Ni2TiAl [Fm-3m] by B3LYP -> magnetization M 0.15 μB/atom
IrO2 [P42/mnm] by r²SCAN+D3 -> cell volume per atom 10.6 Å³ per atom [lab value: volume = 10.68 Å³/atom (diffraction)]